Simulation summary

When a (001)-oriented Cs1 I4 surface [P2₁/c, #14] (20.4 Å thick film) is calculated with r²SCAN, the valence band maximum below the vacuum level is 5.7 eV.

We ran PET-OMat-S (machine-learned potential) on C4 Cr1 Mo5 N6 Ta4 [P3m1, #156] (large pair separation) (remark: doubtful: the cells may differ in a second way, such as a distortion that only some of them made, so their differences needn't come from the stated change) and found that its E_int of the pair (< 0 for attraction) is 0.167 eV.

When a (100)-oriented N5 Sc4 Y1 surface [C2/m, #12] (4.6 Å thick film) is calculated with r²SCAN, the mean nearest-neighbour (NN) spacing is 2.030 Å, the slab thickness d between the centres of the outermost atoms is 3.232 Å and the minimum atomic pair distance r_min is 1.994 Å.

We ran PET-OMAD-S (machine-learned potential) on a (110)-oriented Au1 Ga2 La1 Pt1 surface [P4/nmm, #129] (4.4 Å thick film) and found that its surface formation energy is 1.0 J/m².

When Ga on the Sn site (next to 3 Ge and 1 Sn) in Ge6 Si1 Sn5 [P1, #1] (substituted fraction x = 1/10) is calculated with rev-vdW-DF2, the density of states within about 0.4 eV of the Fermi energy is 0.166 states/eV per atom.

When C4 Hf1 Si2 Zr1 [P3m1, #156] is calculated with PBEsol, the median energy of optical excitations is 2.880 eV.

We ran SevenNet-0 (machine-learned potential) on Ga6 Ni5 [Immm, #71] and found that its volume per atom is 13 A^3/atom.

We ran PBEsol on TaTi2Fe [Ama2] and found that its density of states within about 0.4 eV of the Fermi energy is 1.161 states/eV per atom.

When Hf4 Mo1 Pd1 [P4/mmm, #123] is calculated with rev-vdW-DF2 (remark: doubtful: it includes the strain energy of another functional's geometry), the ΔE_f is -0.3 eV atom⁻¹.

We ran r²SCAN on CsBeBr3 [C2/m] and found that its lattice parameter along the a axis is 11.89 Å, its cell length b is 9.556 Å and its unit cell dimension c is 5.936 Å.

We ran r²SCAN on Cu1 Ga1 Zr1 [F4̄3m, #216] and found that its lattice parameter along the a axis is 5.956 Å, its theoretical density is 7.057 g/cm^3, its mean nearest-neighbour (NN) spacing is 2.579 Å and its minimum atomic pair distance r_min is 2.579 Å.

When Br2 Sr2 Te1 [R3̄m, #166] is calculated with HSE06+D3, the volume per atom is 38 A^3/atom.

When Bi on the Te site (site 5 of 7) in Hf1 Se1 Te7 Zr3 [Pm, #6] (substituted fraction x = 1/14) is calculated with r²SCAN, the density of states within about 0.4 eV of the Fermi energy is 0.273 states/eV per atom.

We ran PBEsol on Te on the P site in ordered InP₀.₄As₀.₆ [C2, #5] (substituted fraction x = 1/6) and found that its calculated gap between the highest occupied and lowest unoccupied levels is 0.000 eV.

We ran r²SCAN on the (110) surface of Co3PtNi2 [C2/m] (9.7 Å film) and found that its workfunction is 4.5 eV.

We ran LDA on a (001)-oriented trirutile-type MgBi₂O₆ surface (14.7 Å thick film) (remark: doubtful: the gap is so narrow that the bands may be crossed or inverted) and found that its calculated bandgap is 0.1 eV. When bulk MgBi2O6 (P42/mnm) is measured, the band gap is 1.8 eV (powder, optical band gap).

We ran r²SCAN on Zr on the Ba site in Ba4 Bi1 Se2 [I4₁/amd, #141] (substituted fraction x = 1/16) and found that its energy of substitution is 3.2 eV.

When Be substituting for Al in CuAlTe2 [I-42d] (1 in 8) is calculated with HSE06 (remark: doubtful: it includes the strain energy of another functional's geometry), the energy of substitution is 1.2 eV.

We ran r2SCAN+SOC on ordered Ca₀.₅Sr₀.₅Cd [R3m, #160] (remark: doubtful) and found that its density of states within about 0.4 eV of the Fermi energy is 0.755 states/eV per atom.

When Ta on the Nb site in Ir1 Nb2 Rh1 [P4/mmm, #123] (substituted fraction x = 1/16) is calculated with r2SCAN+SOC (remark: doubtful: it includes the strain energy of another functional's geometry), the energy of substitution is -0.1 eV.

We ran HSE06 on a (010)-cut slab of Cu2 S3 Si1 (thickness ≈ 11 Å, indices referred to the ordered cell, O substituted for the outermost S) and found that its valence band maximum below the vacuum level is 5.3 eV.

When Ag4 Se8 Sn3 [R3̄m, #166] is calculated with r²SCAN, the lattice parameter along the a axis is 7.954 Å and the unit cell dimension c is 20.52 Å.

When a (001)-oriented Br5 In1 K4 surface [I4/m, #87] (9.8 Å thick film) is calculated with HSE06, the mean nearest-neighbour (NN) spacing is 3.292 Å, the slab thickness d between the centres of the outermost atoms is 6.729 Å and the minimum atomic pair distance r_min is 3.248 Å.

We ran HSE06 on Co4 Hf3 Ni4 Zn4 Zr1 [P4̄3m, #215] and found that its calculated bandgap is 0.0 eV.

We ran r2SCAN+D4 on a neutral Ga-on-Al antisite in chalcopyrite GaAlAs2 [I-42d] (40-atom cell, from the pure elements) (remark: doubtful: it includes the strain energy of another functional's geometry) and found that its defect formation energy is 0.3 eV.

We ran HISS on Cd5 Sc6 Si1 [Cmmm, #65] and found that its volume per atom is 21 A^3/atom.

We ran PBEsol on a (100)-cut slab of Co3 Ga1 (~7 Å thick, outermost Ga replaced by Sn) and found that its mean nearest-neighbour (NN) spacing is 2.411 Å, its vertical height h between the lowest and highest atoms is 6.220 Å and its distance from a substituent to the closest unsubstituted atom of the slab is 2.638 Å.

We ran HSEsol on neutral Cr on the Pd site in a sheet of Cr1 O6 Pd2 (cell size N_atoms = 27) and found that its calculated gap between the highest occupied and lowest unoccupied levels is 1.550 eV, its net spin magnetic moment per cell is 8 μ_B and its largest local spin magnetic moment μ_spin is 2.065 μ_B.

We ran SevenNet-l3i5 (machine-learned potential) on Cd on the Ta site in orthorhombic LaTaO₄ (substituted fraction x = 1/4) and found that its energy of substitution is 11.6 eV.

When SnGeSi4N8 [Pm] is calculated with MACE-MPA-0 (machine-learned potential), the bulk elastic modulus is 166 GPa.

We ran HSE06 on a neutral Ge vacancy in La8Ge3AsTe4 [R-3m] (32-atom cell) and found that its density of states within about 0.4 eV of the Fermi energy is 0.306 states/eV per atom.

When a (010)-oriented Al5 Co6 Ge1 surface [Cmmm, #65] (12.0 Å thick film) is calculated with PBEsol, the magnetic moment per atom is 0.0 μB per atom.